Computed values

L21 DyAg2In / r2SCAN, with faces that a learned potential relaxed and DFT didn't / 5 nm particle formation energy from slabs optimized with a machine learning potential rather than DFT: -0.208 eV/atom
K2Sb4O11 (space group C2/m) / an optimally tuned hybrid with spin-orbit coupling / calculated bandgap energy: 5.03 eV
Heusler Ni2HfGa / r2SCAN / net magnetic moment μ: 0.00 μB/atom
Mg4ZnSe5 (space group R3m, #160) / a hybrid's calculation of manganese's light (HSE06 ΔSCF on r2SCAN+U's structure, scaled to measurement) / Mn²⁺ photoluminescence (PL) energy: 2.201 eV
CuFeO3 (space group R-3, #148) / r2SCAN+U+rVV10, with faces that a learned potential relaxed and DFT didn't / 5 nm particle formation energy from slabs optimized with a machine learning potential rather than DFT: -1.103 eV/atom
Pd5HgAs (space group P4/mmm, #123) / r2SCAN / cell volume per atom: 16.3 A^3/atom
LaNi12B6 (space group Cmc2_1, #36) / r2SCAN / formation enthalpy: -0.41 eV/atom
Sc2AuAl3 (space group Pmm2) / r2SCAN+rVV10 / bulk elastic modulus: 100 GPa
AlB2 (space group P6/mmm, #191) / r2SCAN+rVV10 / modulus of rigidity (G): 127 GPa / modulus of elasticity: 312 GPa; vs measured: Young's modulus = 500 GPa (platelet)
maricite-type AgMnVO4 / r2SCAN+U / maximum on-site magnetic moment: 4.15 Bohr magnetons / saturation magnetization: 0.00 T / energy of the lowest non-ferromagnetic order relative to the ferromagnetic state: -5 meV per magnetic atom
Sr2HfO4 (space group Pbam, #55) / the study of doping limits (r2SCAN, against HSE06's band edges) / E_pin(p-type) − E_VBM: 0.91 eV / E_C − E_F at the n-type doping limit: 0.14 eV / doping limit (lesser of n-type and p-type): 0.14 eV
Ga2MoO6 (space group P42/mnm) / r2SCAN / crystallographic density D_x: 5.93 g/cm^3 / decomposition energy ΔE_d (compound minus competing phases): 72 meV/atom / atomisation energy per atom: 5.16 eV/atom